Calculated properties

* ordered Cd<sub>0.125</sub>Zn<sub>0.875</sub>O (space group P3m1, trigonal), biaxially strained by +1% in the (11-20) plane: PBEsol+D3 theoretical energy band gap 0.26 eV
* ordered Ge<sub>0.5</sub>Sn<sub>0.5</sub>Ta<sub>2</sub>C<sub>2</sub> (space group I-4, tetragonal): DFT-HSE06 theoretical energy band gap 0.00 eV
* NbAu (space group P4/mmm, tetragonal), biaxially strained by -1% in the (001) plane: HISS theoretical energy band gap 0.00 eV
* HfZr<sub>2</sub>Ru<sub>4</sub>Ge<sub>4</sub> (space group Immm, orthorhombic): DFT-PBEsol theoretical energy band gap 0.00 eV
* ordered Hf<sub>0.25</sub>Zr<sub>0.75</sub>S<sub>0.75</sub>Se<sub>1.25</sub> (space group Cm, monoclinic), P = 2 GPa: DFT (LDA) theoretical energy band gap 0.17 eV
* TiCr<sub>5</sub>Al<sub>2</sub> (space group P-4m2, tetragonal): DFT-HSE06 theoretical energy band gap 0.00 eV
* LiHgBi (space group Cmcm, orthorhombic): r2SCAN+rVV10 theoretical energy band gap 0.00 eV
* bcc niobium, uniaxial ε_[001] = -3%, ε<sub>⊥</sub> = 0: DFT-HSE06 theoretical energy band gap 0.00 eV; vs lab value: unstrained Nb (Im-3m): band gap = 0 eV (a metal, no gap)
* ordered CdS<sub>0.25</sub>Te<sub>0.75</sub> (space group P-43m, cubic), cell parameters taken from Hg<sub>4</sub>STe<sub>3</sub>: PBE0 theoretical energy band gap 1.95 eV
* Sr<sub>3</sub>MoO<sub>6</sub> (space group P2<sub>1</sub>/c, monoclinic): B3LYP theoretical energy band gap 4.02 eV
* Nb<sub>3</sub>B<sub>4</sub> (space group Immm, orthorhombic), biaxially strained by +1% in the (100) plane: HSE12s theoretical energy band gap 0.00 eV; vs lab value: unstrained Nb3B4 (Immm): band gap = 0 eV (metallic, no gap)
* HfVRuNi (space group P4mm, tetragonal): PBEsol+SOC theoretical energy band gap 0.00 eV
* ordered YP<sub>0.8</sub>Sb<sub>0.2</sub> (space group R-3m, rhombohedral): v2-sregTM theoretical energy band gap 0.00 eV
* IrRh<sub>3</sub>Al<sub>12</sub> (space group Imm2, orthorhombic), [100]–[001] shear strain: +5.4%: DFT-PBEsol theoretical energy band gap 0.00 eV
* SnTe<sub>2</sub> (tin ditelluride) (space group P6<sub>3</sub>mc, hexagonal): vdW-DF3-opt2 theoretical energy band gap 0.00 eV
* paraelectric barium aluminate, +2.4% [0001] uniaxial strain: DFT-HSE06 theoretical energy band gap 5.63 eV; vs lab value: BaAl2O4 (P63): optical gap = 6.5 eV (roughly, at 10 K, by ultraviolet excitation spectroscopy, on a powder)
* CaTiPb2O6 (space group F-43m): DFT-HSE06 theoretical energy band gap 3.55 eV
* Co<sub>3</sub>NiAl<sub>6</sub> (space group Amm2, orthorhombic): DFT-HSE06 theoretical energy band gap 0.00 eV
* C<sub>6</sub>H<sub>18</sub>SSi<sub>2</sub> (space group C2/c, monoclinic), P = 4 GPa: r2SCAN+rVV10 theoretical energy band gap 5.36 eV
* Ba<sub>4</sub>HfSn<sub>2</sub>RuO<sub>12</sub> (space group R-3m, rhombohedral): DFT-PBEsol theoretical energy band gap 0.32 eV
* Ir<sub>4</sub>CuAuZn<sub>6</sub> (space group C2/m, monoclinic), ordered, space group Immm: DFT-PBEsol theoretical energy band gap 0.00 eV
* Cu<sub>2</sub>ZnZrSSe<sub>3</sub> (space group P1, triclinic): rev-vdW-DF2+U theoretical energy band gap 1.16 eV
* WRuNi2 (space group I4/mmm): DFT-r2SCAN theoretical energy band gap 0.00 eV
* In<sub>6</sub>AlSb<sub>6</sub>As (space group R3m, rhombohedral), P = 2 GPa: DFT-r2SCAN theoretical energy band gap 0.00 eV